Simulation summary

PBE0@PBE predicts that NaInS2 in R-3m has a calculated smallest direct gap of 3.740 eV.
In experiments on GaP (F-43m), the smallest direct gap is 2.89 eV. PBE0@PBE gives gallium monophosphide (GaP) a calculated smallest direct gap of 3.482 eV.
revPBE gives ScInN2 in R3m a calculated smallest direct gap of 1.456 eV.
DFT-HSE06 gives HfPdSi in F-43m a calculated smallest direct gap of 2.042 eV.
PBE0@PBE gives AlBN2 in R3m (+1% [0001] uniaxial strain, lateral dimensions fixed) a calculated smallest direct gap of 5.982 eV.
DFT-r2SCAN predicts that ordered Ge0.25Si0.75 in R3m has a calculated smallest direct gap of 1.457 eV.
HSE03 predicts that GaIn2P3 in P3m1 has a calculated smallest direct gap of 1.262 eV.
HSE06@PBE predicts that RbYS2 in R-3m has a calculated smallest direct gap of 4.044 eV.
Measurements on BP (F-43m) find a smallest direct gap of 4.25 eV (film, photo- and electroreflectance). HSE06@PBE predicts that wurtzite boron monophosphide (under an applied pressure of 4 GPa) has a calculated smallest direct gap of 3.601 eV.
Measurements on ZnS (sphalerite, F-43m) at ambient pressure find a band gap of 3.6 eV (at Γ). rSCAN gives zinc-blende ZnS (under an applied pressure of 7.5 GPa) a calculated smallest direct gap of 3.095 eV.
GLLB-SC predicts that ZnAl2O4 spinel in Fd-3m (+2.4% uniaxial strain along [001], other dimensions held) has a calculated smallest direct gap of 6.514 eV.
DFT-r2SCAN gives Tl2CdCl4 in I4/mmm (on the lattice of Cs2CdCl4) a calculated smallest direct gap of 3.926 eV.